Calculated properties

ordered Ca2SiSe3.5S0.5 (space group Pm, No. 6)
functional: r2SCAN
cell parameter a: 6.200 Å
unit-cell edge length b: 9.915 Å
unit cell dimension c: 6.237 Å
density: 3.712 g/cc
mean distance to the closest neighbouring atom: 2.415 Å
angle β between the conventional lattice vectors a and c: 110.8 deg

seleninyl fluoride (space group P1, No. 1), at 2 GPa
functional: rVV10
cell parameter a: 3.627 Å
unit-cell edge length b: 4.379 Å
unit cell dimension c: 4.561 Å
density: 3.713 g/cc
mean distance to the closest neighbouring atom: 1.720 Å
shortest O–X distance (X in the first shell): 1.618 Å

HfSn3S3Se5 (space group P3m1), +1.5% uniaxial strain along [11-20]
functional: r2SCAN+D3(BJ)
cell parameter a: 3.754 Å
unit cell dimension c: 24.38 Å
density: 5.671 g/cc
mean distance to the closest neighbouring atom: 2.628 Å
shortest Sn–X distance (X in the first shell): 2.588 Å
maximum distance from Sn to its first-shell neighbors: 2.702 Å

post-perovskite magnesium metasilicate, uniaxially strained by +2% along [010]
functional: r2SCAN
cell parameter a: 2.683 Å
unit-cell edge length b: 9.275 Å
unit cell dimension c: 6.631 Å
density: 4.041 g/cc
mean distance to the closest neighbouring atom: 1.848 Å
shortest Si–X distance (X in the first shell): 1.789 Å
lab value: unstrained MgSiO3 (phase not stated): density = 3.192 g/cm³ (298 K, monoclinic crystals)

CdZn3Se3Te (space group Cm), -3% uniaxial strain along [001]
functional: HSE06
cell parameter a: 15.55 Å
unit-cell edge length b: 4.214 Å
unit cell dimension c: 7.032 Å
density: 5.440 g/cc
mean distance to the closest neighbouring atom: 2.522 Å
shortest Te–X distance (X in the first shell): 2.588 Å

CrIrO4 (space group Cmmm, No. 65)
functional: r2SCAN
cell parameter a: 6.289 Å
unit-cell edge length b: 6.324 Å
unit cell dimension c: 3.056 Å
density: 8.421 g/cc
mean distance to the closest neighbouring atom: 1.927 Å
average distance between Cr and its 6 nearest neighbours: 1.937 Å

ordered Ga0.75Al0.25P0.25As0.75 (space group Pmm2, No. 25), +0.5% (001) biaxial strain
functional: r2SCAN
cell parameter a: 3.993 Å
unit-cell edge length b: 7.989 Å
unit cell dimension c: 5.585 Å
density: 4.584 g/cc
mean distance to the closest neighbouring atom: 2.417 Å
shortest Al–X distance (X in the first shell): 2.395 Å

NbLa3O7 (space group Cmcm, No. 63)
functional: r2SCAN
cell parameter a: 11.20 Å
unit-cell edge length b: 7.561 Å
unit cell dimension c: 7.784 Å
density: 6.267 g/cc
mean distance to the closest neighbouring atom: 2.160 Å
lab value: a = 11.167, b = 7.629, c = 7.753 Å (diffraction, on the paper's own axes)

NiPtTi2Ge2 (space group R3m, No. 160), uniaxially strained by +2% along [0001]
functional: r2SCAN
cell parameter a: 4.071 Å
unit cell dimension c: 20.51 Å
density: 8.373 g/cc
mean distance to the closest neighbouring atom: 2.471 Å
shortest Ni–X distance (X in the first shell): 2.440 Å
maximum distance from Ni to its first-shell neighbors: 2.486 Å

magnetite (Fe3O4) (space group Fd-3m), at 15 GPa
functional: r2SCAN
cell parameter a: 8.269 Å
density: 5.441 g/cc
mean distance to the closest neighbouring atom: 1.918 Å
shortest O–X distance (X in the first shell): 1.878 Å
maximum distance from O to its first-shell neighbors: 2.018 Å
(V − V0)/V0: -6.328 %
lab value: Fe3O4 (magnetite, Fd-3m) at ambient pressure: density = 5.2 g/cm³ (synthetic); Fe3O4 (spinel, Fd-3m) at ambient pressure: a = 8.39 Å (298 K)

PbPtF6 (space group R-3, No. 148)
functional: r2SCAN
remark: doubtful: two programs disagree under PBEsol
cell parameter a: 5.324 Å

IrPtAl2 (space group Cmmm)
functional: r2SCAN
cell parameter a: 5.718 Å
unit-cell edge length b: 6.734 Å
unit cell dimension c: 2.893 Å
density: 13.16 g/cc
mean distance to the closest neighbouring atom: 2.640 Å